DFT results

According to PET-OMat-S (machine-learned potential), the Zr-Ir-Al compound ZrIrAl in P63/mmc, #194 (remark: doubtful: the cell is unstable against strain in DFT) has a C11 of -197.1 GPa, a C12 of 580.2 GPa, a C13 of 92.31 GPa, a C33 of 263.5 GPa and a C44 of 15.42 GPa. When MgZnO2 (alloy, P63mc) is measured, the band gap is 4.5 eV (film). According to r²SCAN, MgZnO2 in P3m1 has a computed smallest valence-to-conduction band gap at the same k-point of 2.306 eV. At the r²SCAN level, Sn2GeSi in P-6m2, #187 shows a unit-cell edge length a of 4.281 Å, a lattice parameter c of 14.09 Å, a ρ_calc of 5.022 g cm⁻³ and an average nearest-neighbor distance of 2.567 Å. According to PET-OMat-S (machine-learned potential), the Ti-Cu-Al compound Ti3Cu2Al3 in P3m1, #156 has a lowest optical-branch frequency at the BZ center (negative for an imaginary mode) of 90.93 cm^-1. According to r²SCAN+SOC, Cd2SeTe in Pmmn, #59 has a ΔH_f of -0.5 eV per atom. At the MACE-MPA-0 (machine-learned potential) level, Ca2PdZn3 in R-3m shows a polycrystalline shear modulus in the Voigt-Reuss-Hill approximation of 24.88 GPa, an E_Hill of 64.86 GPa, a C11 of 83.25 GPa, a C12 of 37.12 GPa, a C13 of 39.91 GPa and a C33 of 95.39 GPa. At the r²SCAN level, YPtNi in Imma shows a ΔH_f of -0.9 eV per atom. At the r²SCAN level, the Li-Ga compound Li2Ga in Cmcm, #63 (-2% strain applied along the [010] axis) shows a lowest optical-branch frequency at the BZ center (negative for an imaginary mode) of 62.54 cm^-1.